Calculated properties

SevenNet-0+D3(BJ) (machine-learned potential) gives CdSnZn2O4 (Imm2) a frequency of the lowest Γ-point optical mode (negative values denote imaginary frequencies) of -113.2 cm^-1.

PBEsol+DMFT predicts that tetragonal barium cobalt arsenide BaCo6As2 (P4/mmm) has a largest persistent d-electron local moment in the paramagnet of 1.092 μB, a largest instantaneous d-shell magnetic moment of 1.661 μB and a m*/m_band of 2.411.

GGA-PBEsol predicts that tetragonal Fe-Co-Pd-Mn compound FeCoPdMn (I-4m2) has a net magnetic moment μ of 0.1 Bohr magnetons per atom.

GGA-PBEsol predicts that orthorhombic Pt-Ni compound Pt7Ni5 (Pmm2) ((010) biaxial strain, ε∥ = +2%, ε⊥ = 0) has a net magnetic moment μ of 0.5 Bohr magnetons per atom.

LDA predicts that cubic argon (Ar) (Fm-3m) (under an applied pressure of 4 GPa) (remark: doubtful) has a directional harmonic mean hole mass ⟨1/mh*⟩⁻¹ of 1.311 m_0.

Measurements on Hf2Rh (Fd-3m) find a formation enthalpy of -201 kJ/mol (give or take 0.016). optB86b-vdW gives tetragonal Hf-Rh compound Hf2Rh (I4/mmm) (remark: doubtful: it includes the strain energy of another functional's geometry) a ΔEf of -0.6 eV atom⁻¹.

HSE predicts that tetragonal Ti2Fe2RhNiAl2 (P-4m2) (remark: doubtful: it includes the strain energy of another functional's geometry) has a ΔEf of -0.5 eV atom⁻¹.

r2SCAN+rVV10 predicts that trigonal CdGeAl2O5 (P3m1) has a calculated lowest direct band-gap energy E_dir of 2.249 eV.

r2SCAN+D3(BJ) predicts that CTe2 (Cmce) (at 4 GPa) has a N(E) within ~0.2 eV of EF of 0.133 states/eV per atom.

RS-DDH predicts that monoclinic LaYbH2O4 (Pm) ((100) biaxial strain, ε∥ = -2.4%, ε⊥ = 0) (remark: 4f levels left out) has a calculated lowest direct band-gap energy E_dir of 6.382 eV and a 50th-percentile optical transition energy of 12.66 eV.

OFR2 predicts that trigonal Hf2NiCu3AlGa (P3m1) ((0001) biaxial strain, ε∥ = +2.25%, ε⊥ = 0) has a N(E) within ~0.4 eV of EF of 0.426 states/eV per atom.

HSE06+D3 gives CF5NS2 (P-1) a maximum first-shell bond length around fluorine of 1.585 Å.